crystal  symmetry  system  theory  remark  result  observed
AuCrTe2  R-3m, no. 166  -  HSE06  doubtful: it includes the strain energy of another functional's geometry  formation energy -0.34 eV/atom  -
zinc blende SiGe  F-43m, no. 216  -  CAM-B3LYP  -  theoretical widest gap near the Fermi level 4.040 eV; theoretical gap between filled and empty levels 4.040 eV  Si0.5Ge0.5 (alloy, amorphous): optical gap = 1.45 eV (film, hydrogenated a-Si,Ge:H, about 50 at.% Ge, glow discharge, Tauc plot)
Au5Ag2  C2/c, no. 15  (001) surface plane, 14.9 Å thick film  HISS  doubtful: it includes the strain energy of another functional's geometry  surface energy 1.01 J/m2  -
NaCl  -  (001) surface plane, 8.4 Å thick film  GGA-PBEsol  -  theoretical band gap 5.05 eV  bulk NaCl (Fm-3m): band gap = 8.8 eV (single crystal, approximate, from Wannier-Mott exciton series limit)
FrRb2Ag3As2  R-3m, no. 166  silicon incorporated on the arsenic sublattice (Si(As)), 1/8 substitution  rVV10  -  substitution energy 1.93 eV  -
Y2ScAlN4  C2/m  Ti substituting for Y, 1 in 8  SevenNet-0 (machine-learned potential)  -  substitution energy -0.01 eV  -
LaScPd2  P4/mmm, no. 123  (110) surface plane, 4.8 Å thick film  GGA-PBEsol  -  density of states within about 0.2 eV of the Fermi level 0.763 states/eV per atom  -
In4PSb3  R3m, no. 160  neutral antimony self-interstitial (Sb(i)), 32-atom supercell, referenced to the pure elements  r²SCAN+SOC  doubtful: it includes the strain energy of another functional's geometry  formation energy 2.30 eV  -
AuCu2  I4/mmm, no. 139  (110) surface plane, 4.3 Å thick film  r²SCAN+SOC  doubtful: it includes the strain energy of another functional's geometry  surface energy 1.24 J/m2  -
Cd4SeS2Te  Cm, no. 8  -  PET-OMAD-S+D3(BJ) (machine-learned potential)  -  formation energy -0.50 eV/atom  -
Ca2Rh2SnSiN2  P2_1/m, no. 11  -  vdW-DF2  doubtful: it includes the strain energy of another functional's geometry  formation energy -0.72 eV/atom  -
delafossite AgGaO2  R-3m, no. 166  antimony incorporated on the gallium sublattice (Sb(Ga)), 1/7 substitution  HSE06  -  theoretical widest gap near the Fermi level 1.115 eV; theoretical gap between filled and empty levels 0.000 eV  undoped AgGaO2 (3-layer polytype, R-3m): band gap = 2.5 eV (powder, diffuse reflectance)
C14 Laves phase TaCo2  -  zirconium incorporated on the cobalt sublattice (Zr(Co)) (site 1 of 2), 1/24 substitution  HSE06  -  density of states within about 0.4 eV of the Fermi level 0.498 states/eV per atom; spin polarisation near the Fermi level 22.20 %; net spin moment of the cell 46.79 μB; largest spin moment on one atom 2.186 μB  -
Zn3SSe2  Cc, no. 9  -  vdW-DF-cx  doubtful: it includes the strain energy of another functional's geometry  formation energy -0.71 eV/atom  -
Ca3N2  C2/m  (100) surface, 12.1 Å film  PBEsol+D3(BJ)  -  electron affinity 0.91 eV  -
ZrSe2  P6_3mc, no. 186  atomically thin sheet, 1L  r²SCAN+rVV10  -  hole mass (harmonic mean over directions) 0.199 m_e  -
Ag4Zn4Al3GaTe12  P1, no. 1  -  HSE06  -  theoretical band gap 1.29 eV  -
W2Mo2S5Te3  P3m1, no. 156  neutral oxygen interstitial defect (O(i)), 48-atom supercell  PBEsol0  doubtful: the cells may differ in a second way, such as a distortion that only some of them made, so their differences needn't come from the stated change  theoretical widest gap near the Fermi level 0.535 eV; theoretical gap between filled and empty levels 0.535 eV  -
Ca2ZnGa4Al3  P-4m2  Sn substituting for Zn, 1 in 4  HSE06  -  density of states within about 0.4 eV of the Fermi level 0.176 states/eV per atom  -
CaMg4Sn3  P4/mmm, no. 123  neutral calcium-on-tin antisite (Ca(Sn)) (8-fold site), 32-atom supercell  HSE06  -  density of states within about 0.4 eV of the Fermi level 0.277 states/eV per atom  -
HfTi2C2  R-3m, no. 166  (11-20) surface plane, 7.9 Å thick film  SevenNet-l3i5 (machine-learned potential)  -  surface energy 2.66 J/m2  -
Sr4CaZn  P4/mmm  -  MS-B86bl  -  density of states within about 0.4 eV of the Fermi level 1.069 states/eV per atom  -
Ag3Zn3Al2  C2/m, no. 12  (010) surface plane, 4.6 Å thick film  HSE06  -  density of states within about 0.2 eV of the Fermi level 0.384 states/eV per atom  -
MgSc2Fe  P4/mmm  (110) surface, 8.8 Å film  LDA  -  work function 3.82 eV  -
Ag6InSb  P-6m2, no. 187  cadmium incorporated on the silver sublattice (Cd(Ag)) (site 1 of 2), 1/18 substitution  r²SCAN  -  density of states within about 0.4 eV of the Fermi level 0.280 states/eV per atom  -
CoCr2Te4  -  (001)-oriented film, ~12 Å thick, indexed on the ordered crystal's axes, outermost Te replaced by S  PBEsol+DMFT  -  largest lasting moment of a d shell in the paramagnet 3.533 μB; largest instantaneous moment of a d shell 3.744 μB  -
La2AuZnSi2  P-6m2, no. 187  neutral lanthanum vacancy (V(La)), 24-atom supercell, referenced to the pure elements  GGA-PBEsol  -  formation energy 3.88 eV  -
Ru2Ir3Co2  C2/m, no. 12  (001) surface plane, 15.6 Å thick film  r²SCAN  -  net magnetic moment 0.70 μB/atom  -
Sr2MgZnBi4  C2  -  r²SCANh+SOC  -  theoretical widest gap near the Fermi level 0.465 eV; theoretical gap between filled and empty levels 0.465 eV  -
PdPtAg7  P-6, no. 174  -  r²SCAN  -  density 11.51 g/cm³; mean distance to the nearest neighbour 2.770 Å; lattice constant a 7.879 Å; lattice constant c 2.835 Å; mean distance from Pd to its 11 nearest neighbours 2.836 Å; mean distance from Pt to its 11 nearest neighbours 2.839 Å  -
InSnBr3  R-3  (11-20) surface, 7.8 Å film  HLE17  -  ionization energy 6.84 eV  -
Sn3Sb2Se6  P-31m, no. 162  (10-10) surface plane, 12.1 Å thick film  HSE06  doubtful: the cell's symmetry or starting geometry may have kept it from a lower structure  theoretical band gap 0.00 eV  -